Simulation summary

Calculations on the (1 1 0) Fe2AlSi surface in P4/mmm (15.7 Å slab) with GGA-PBEsol yield a work function of 4.87 eV.
With GGA-PBEsol, we obtain for Al4CO4 in Cmc21 a volume of 12.5 Å³ per atom. Experiment gives it a volume of 12.46 Å³/atom (diffraction).
Calculations on CdZn3Se2Te2 in Pmm2 with GGA-PBEsol yield a computed widest gap near the Fermi level of 0.697 eV and a computed gap between filled and empty levels of 0.697 eV.
With HSE, we obtain for a freestanding sheet of TlNbOBr4 in C2 (thickness 1 layer) an electron affinity of 5.23 eV.
Calculations on a freestanding sheet of TaWS3Se in Cm (layer count 2) with rVV10 yield a density of states within about 0.2 eV of the Fermi level of 0.522 states/eV per atom.
With r²SCAN, we obtain for the Ge(Si) defect in CaAlSi in I41md (substitution level 1/10) a density of states within about 0.4 eV of the Fermi level of 0.334 states/eV per atom.
With r2SCAN+D3(BJ), we obtain for the (1 1 0) CaNbRh2 surface in P4/mmm (8.9 Å slab) a surface energy of 1.70 J/m².
Calculations on CrCo5Al4 in P4/mmm with GGA-PBEsol yield a formation energy of -0.45 eV per atom.
Calculations on the (11-20) TiMoAlC surface in P63mc (4.5 Å slab) with GGA-PBEsol yield a computed band gap of 0.00 eV.
Calculations on Sc3Ir2Zn in P4/mmm with r²SCAN yield a volume of 17.2 Å³ per atom.
With r2SCAN+SOC, we obtain for the W(Nb) defect in HfNb2C3 in P-3m1 (substitution level 1/8) a substitution energy of 1.72 eV.
With BEEF-vdW, we obtain for the (1 1 0) ScFeIrRh surface in F-43m (6.5 Å slab) a density of states within about 0.2 eV of the Fermi level of 0.829 states/eV per atom, a spin polarisation near the Fermi level of -15.90 % and a largest spin moment on one atom of 3.100 μB.
With HSE, we obtain for Sn3SiO8 in P3 (remark: doubtful: the cell and its end members may not have kept one structure) an energy of mixing from SiO2 and SnO2 in the P6322 structure of 11.32 meV/atom.
Calculations on a neutral Cu interstitial in CsIrS2 in P63/mmc (32-atom cell, from the pure elements) with r²SCAN (remark: doubtful) yield a formation energy of 3.29 eV.
With TM, we obtain for the Ga(Ni) defect in Cu3Au-type MnNi3 (substitution level 1/24) (remark: doubtful: it includes the strain energy of another functional's geometry) a substitution energy of -0.91 eV.
Calculations on a neutral Ir-on-In antisite (7-fold site) in Ir3In7 in Im-3m (40-atom cell) with PBEsol+SOC (remark: doubtful) yield a net spin moment of the cell of 0.299 μB, a largest spin moment on one atom of 0.055 μB and a largest orbital moment on one atom, in size of 0.009 μB.